- gold thallium chloride (AuTlCl<sub>4</sub>) (space group C2/m, #12): PBE+D3(BJ) volume 27 A^3/atom [measured: AuTlCl4 (C2/c): volume 28.26 Å³/atom (diffraction)]